At the Boltzmann equation in r2SCAN level, ordered ZnSn0.5Ge0.5Sb2 in I-4 shows a ratio of coherence conductivity κc to total lattice thermal conductivity κL at 300 K (BTE with the r2SCAN functional) of 0.70 %, a highest-to-lowest directional ratio of lattice thermal conductivity κl at 300 K obtained by solving the BTE with r2SCAN force constants of 1.00, a minimum principal component of κph(300 K) from the BTE at the r²SCAN level of 12.81 W/m-K, a r2SCAN BTE mode-averaged phonon linewidth normalized by frequency at 300 K of 0.76 % and a κl,avg (300 K, phonon BTE, r2SCAN) of 12.84 W/m-K.
At the HSE06 level, Cs2Pt3Se4 in Fmmm shows a calculated min. direct gap of 2.39 eV.
According to r²SCAN, Fe5Co6Al in Immm has a maximum on-site magnetic moment of 3.10 Bohr magnetons, a μ0M of 2.10 T, a spin polarization ratio at the Fermi energy (absolute value) of 47 % and an E(lowest non-FM order) − E(FM) of 194 meV per magnetic atom.
At the vdW-DF3-opt2 level, Ca2Zn in I4/mmm shows a mass per unit volume of 2.77 g/cm3, a ΔE vs. competing phases of -8 meV atom⁻¹ and a D(EF) of 0.86 per eV per atom.
At the PBEsol level, the (11-20) surface of Co3InSn2 in P6/mmm shows a workfunction of 4.22 eV.
At the strained cells' levels (r2SCAN, without spin-orbit coupling) level, pyrite-type CdSe2 in Pa-3 shows a conduction-band deformation potential of 2.6 eV.
At the r2SCAN+D4 level, Si2Te3 in P-31m shows a shear modulus μ of 14 GPa and a modulus of elasticity in tension of 37 GPa.
According to Boltzmann equation in r2SCAN, BeSnAsP in Cc has a ratio of coherence conductivity κc to total lattice thermal conductivity κL at 300 K (BTE with the r2SCAN functional) of 0.00 %, a lattice thermal conductivity anisotropy κ_max/κ_min at 300 K (r2SCAN) of 1.07, a lattice thermal conductivity along the least conductive direction at 300 K (r2SCAN) of 26.88 W/m-K, an average frequency-normalised phonon broadening at 300 K at the r2SCAN level of 0.4 % and a κl,avg (300 K, phonon BTE, r2SCAN) of 27.71 W/m-K.
According to r²SCAN, SrLaGa3 in Cmcm has a bulk elastic modulus of 50 GPa.
At the r2SCAN+rVV10 level, Ag2MgGeTe4 in I-4 shows a net spin moment of 0.00 μB per atom.
According to r2SCAN+rVV10 with the gap of HSE06, with independent particles, Tl3BSe2S in P21/m has a maximum principal index of refraction at λ = 1550 nm of 3.15.
At the r2SCAN+rVV10 level, NdTa3O9 in P21/m shows a shear modulus μ of 94 GPa and a modulus of elasticity in tension of 233 GPa.
At the HSE06 level, Sc2InN in P63/mmc (temperature: 750) shows a fraction of the scattering of heat-carrying phonons arising from four-phonon (4ph) processes in an HSE06 Boltzmann transport calculation at 750 K of 14.2 % and a MFP below which phonons contribute 50% of κ_lat at 750 K (HSE06, BTE) of 9.3 nm.
According to r2SCAN+U, double perovskite Sr2MnMoO6 in P21/c has an atomic volume of 12.8 Å³ per atom. In experiments on Sr2MnMoO6 (P21/c), the volume is 12.81 Å³/atom (diffraction).
According to HSE06, Rb2KMoCl6 in Fm-3m has a calculated min. direct gap of 3.74 eV, a mass per unit volume of 2.73 g/cm3 and a ΔE vs. competing phases of 17 meV atom⁻¹.
According to r²SCAN, ScNi2Ge in P63/mmc has a ρ(300 K) for 8 nm × 8 nm wire (r2SCAN, SOC-corrected where applicable) of 20.2 micro-ohm cm, an electron transport relaxation time τtr at 300 K (Drude model, r2SCAN, incl. any SOC correction) of 14.9 fs, a phonon contribution to the resistivity at 77 K from Ziman's formula with the r2SCAN functional and any spin-orbit coupling (SOC) correction of 2.08 micro-ohm cm, a ħω_p (r2SCAN, incl. any SOC correction) of 4.66 eV, a phonon-limited TCR at 300 K (r2SCAN, including any SOC correction) of 0.370 % per K and a resistivity anisotropy ρ_max/ρ_min (r2SCAN, with any spin-orbit correction) of 3.50.
At the the Boltzmann equation for a metal (r2SCAN, scaled by Ziman's formula, with PBEsol's spin-orbit correction) level, Sc3MgIr2 in P-3m1 (spin-orbit: if heavy) shows a phonon contribution to the resistivity at 77 K from Ziman's formula with the r2SCAN functional and any spin-orbit coupling (SOC) correction of 2.38 micro-ohm cm.
According to G0W0 from r2SCAN (with r2SCAN's spin-orbit coupling added), Ag2HgGeSe3S in Cm has a calculated minimum direct band gap (G0W0+SOC) of 0.73 eV and a calculated ΔEg (direct minus fundamental, SOC-corrected G0W0) of 0.00 eV.
At the r²SCAN level, LiBO2 in I-42d shows a maximum directional lattice thermal conductivity at 300 K from the Boltzmann transport equation with r2SCAN of 37.63 W/m-K.
At the Boltzmann equation in the hybrid HSE06 level, SrO3 in Aea2 shows a mean fractional phonon linewidth ⟨Γ/ω⟩ at T = 300 K from HSE06 of 11.5 %.
According to r2SCANh, BaZn2O3 in Cmc21 has a net spin moment of 0.00 μB per atom.
According to ensemble Monte Carlo (on r2SCAN's valleys corrected by HSE06), PbBiO2I in I4mm has an average electron velocity over the first 50 nm at 100 kV/cm of 0.76 10⁷ cm/s and a drift velocity of electrons in an electric field of 100 kV/cm of 0.79 10⁷ cm/s.
According to r²SCAN, ordered MoAs1.5P0.5 in Cm has a ΔHf of -0.33 eV per atom.
According to r²SCAN, BaTiTeO6 in P312 has a bulk elastic modulus of 97 GPa.